FeCl2 [P42/mnm, #136], -2.4% isotropic strain within the (001) plane by DFT-PBEsol (remark: not the ground state) → magnetization M 1.3 Bohr magnetons per atom [observed: unstrained FeCl2 (R-3m): saturation moment per atom = 1.467 μB (single crystal, in a saturating field, 4.2 K, saturation magnetisation above the metamagnetic transition)]
TiBiFe2O6 [R3] by revTPSS → magnetization M 0.0 Bohr magnetons per atom
Fe2Co2PdNi3 [Pmm2, #25], [100], [010] shear strain component = +1.5% by DFT-PBEsol → magnetization M 1.4 Bohr magnetons per atom
DyNbO4 [I41/amd] by DFT-PBEsol → magnetization M 0.8 Bohr magnetons per atom
TiReS2Te2 [P-6m2, #187] by MS2 → magnetization M 0.1 Bohr magnetons per atom
cubic spinel CuRh2O4, -1.5% axial strain in the [110] direction by DFT-PBEsol → magnetization M 0.1 Bohr magnetons per atom
CoFe [R-3m, #166] by DFT-PBE → magnetization M 2.1 Bohr magnetons per atom [observed: CoFe (CsCl type (B2), Pm-3m): saturation moment per atom = 2.35 μB (atomically ordered)]
rhombohedral Cr2S3 by DFT-PBEsol (remark: not the ground state) → magnetization M 1.2 Bohr magnetons per atom
CoPd [P-6m2, #187] by DFT-PBE → magnetization M 1.1 Bohr magnetons per atom [observed: CoPd (alloy, Fm-3m): saturation moment per atom = 1.165 μB (magnetic induction)]
GdFePt [Imma, #74] by DFT-PBE → magnetization M 3.1 Bohr magnetons per atom
AgCrP2Se6, two-dimensional (2D) nanosheet, +3.6% in-plane uniaxial strain perpendicular to the shortest lattice vector, other dimensions fixed by DFT-PBEsol → magnetization M 0.3 Bohr magnetons per atom
MnFeNi2 [I-4m2] by DFT-PBE → magnetization M 1.8 Bohr magnetons per atom
Sr3Ti2RuO9 [P4/mmm, #123] by DFT-PBEsol → magnetization M 0.0 Bohr magnetons per atom
Li4AgFeO4 [Aea2] by DFT-r2SCAN → magnetization M 0.5 Bohr magnetons per atom
VPd3 [Pm-3m, #221] by DFT-PBEsol (remark: not the ground state) → magnetization M 0.3 Bohr magnetons per atom
dhcp Co [P63/mmc, #194] by DFT-r2SCAN → magnetization M 1.8 Bohr magnetons per atom [observed: Co (phase not stated): saturation moment per atom = 1.72 μB (saturation moment)]